Simulation summary

According to DD-RSH-CAM, Mg2SiO4 (Fd-3m) has a calculated smallest direct gap of 9.217 eV. Measurements on Mg2SiO4 (forsterite, Pnma) find a band gap of 8.7 eV (300 K, normal-incidence specular reflectance).
According to PBEsol on HSE06 bands + SOC, AlGaSeS (P3m1, no. 156) has a hole mobility at 300 K (in the basal plane) of 14.68 cm²/(V s), a hole mobility at 300 K (along c) of 127.1 cm²/(V s), a hole mobility at 300 K (in the strained plane, on average) of 14.68 cm²/(V s) and a hole mobility at 300 K (normal to the strained plane) of 127.1 cm²/(V s).
At the DFT-HSE06 level, ZrPtSn (F-43m) (-3% uniaxial strain along [001]) shows a calculated band gap of 1.17 eV.
At the DFT-HSE06 level, Ir4ScSr (F-43m, no. 216) shows a formation energy of -0.47 eV per atom.
According to TASK, Cs5AuCl4 (I4/mmm) has a hole mass (harmonic mean over directions) of 0.959 m_e.
At the DFT-r2SCAN level, BeTa (Cmcm) shows a formation energy of -0.21 eV per atom.
According to OFR2, NbLuS4 (P2/c, no. 13) has a calculated smallest direct gap of 0.900 eV.
According to DFT-PBEsol, Zn2BeSe3 (Imm2, no. 44) (on the lattice of BeZn2S3) has a static dielectric constant of 8.4.
At the DFT-PBEsol level, Ni7Al (I4/mmm) (-0.75% biaxial strain in the (100) plane) shows a density of states within about 0.2 eV of the Fermi level of 1.274 states/eV per atom, a spin polarisation near the Fermi level of -67.82 %, a largest spin moment on one atom of 0.473 μB, an energy relative to the unstrained cell of 1.011 meV/atom and a mean in-plane stress, positive in tension of -2.093 GPa.
At the DFT-r2SCAN level, Mn2CrSi (Fm-3m, no. 225) shows a volume of 10.7 Å³ per atom.
At the DFT-PBEsol level, MgCu4Zn (F-43m) shows a lowest optical phonon at the zone centre (negative if imaginary) of 79.38 cm⁻¹.
According to DFT (LDA), PbCd3Se4 (R3m, no. 160) has a formation energy of -0.43 eV per atom.
According to DFT-HSE06, SnCu2Te3 (Imm2, no. 44) (+1.6% biaxial strain in the (001) plane) (remark: doubtful) has a calculated smallest direct gap of 0.227 eV.
According to PBEsol0, isokite (MgCaPO4F) has a volume of 11.2 Å³ per atom.
According to DFT-PBEsol, Ni2Ir2V (C2/m, no. 12) has a formation energy of -0.25 eV per atom.
According to DFT-HSE06, Mg3ZnO4 (P-6m2) has a calculated smallest direct gap of 4.524 eV.
According to DFT-PBEsol, Ga3AlCo4Y2 (Amm2, no. 38) (on the lattice of Y2Rh4AlGa3) has a density of states within about 0.2 eV of the Fermi level of 0.670 states/eV per atom.
According to PET-OMAD-S (machine-learned potential), AgPtCa6 (Amm2, no. 38) (+2.25% uniaxial strain along [010]) has a lowest optical phonon at the zone centre (negative if imaginary) of 54.46 cm⁻¹.
At the OFR2 level, GaMn2C (C2/m, no. 12) shows a magnetic moment of 1.15 μB per atom.
According to DFT (LDA), La2Ni2GeP (P-6m2) has a volume of 19.1 Å³ per atom.
According to DFT-PBEsol, β-Ga2O3 (+1.2% biaxial strain in the (100) plane) has a volume of 10.7 Å³ per atom. In experiments on unstrained Ga2O3 (C2/m), the volume is 10.44 Å³/atom (273 K, diffraction).
According to DD-r2SCANH, WCs2O2S2 (C2/c, no. 15) has a calculated band gap of 5.29 eV.
According to DFT-HSE06, Zn3HgSeTeS2 (Pmm2, no. 25) has a formation energy of -0.67 eV per atom.
According to DFT-PBEsol, SrAs2Se2S2 (P1, no. 1) has a transverse speed of sound in a polycrystal of 1.391 km/s and an elastic Debye temperature of 155.3 K.
According to DFT-HSE06, InLi5O4 (P2/m, no. 10) has a calculated smallest direct gap of 5.242 eV.
According to AM05, Sn3Mg (I4/mmm, no. 139) (remark: doubtful) has a density of states within about 0.2 eV of the Fermi level of 0.514 states/eV per atom and a mean Fermi velocity of 10.30 10⁵ m/s.
At the DFT (LDA) level, GaMn2V (P4/mmm, no. 123) (remark: doubtful: the result may owe much to the strain of another method's geometry) shows a density of states within about 0.4 eV of the Fermi level of 0.859 states/eV per atom, a spin polarisation near the Fermi level of -43.54 % and a largest spin moment on one atom of 1.703 μB. In experiments on GaMn2V (Fm-3m), the ordered moment is -1.28 μB (for Mn, 295 K, neutron diffraction at room temperature).
According to DFT-PBEsol, CdIn2PbO6 (R3) (remark: without LO-TO splitting) has a highest zone-center phonon of 573 cm⁻¹.
According to DFT-HSE06, Pt4Sn (I4/m) has a lowest optical phonon at the zone centre (negative if imaginary) of 85.50 cm⁻¹.
According to r2SCAN+rVV10, NbBiSr2O6 (C2/m, no. 12) has a hole mass (harmonic mean over directions) of 0.453 m_e.
At the vdW-DF3-opt2 level, SiGe4C (P3m1, no. 156) (at 3 GPa) shows a volume of 18.3 Å³ per atom.
According to PET-OMAD-S (machine-learned potential), AlTi2Ru3 (P-3m1, no. 164) has a shear modulus (Hill average) of 104.7 GPa, a Young's modulus (Hill average) of 268.4 GPa, a highest zone-centre vibration of the computed cell of 331.4 cm⁻¹, an energy of mixing from RuAl and RuTi in the Pm-3m structure of -79.71 meV/atom, a Poisson's ratio (Hill average) of 0.282 and a longitudinal speed of sound in a polycrystal of 6.342 km/s.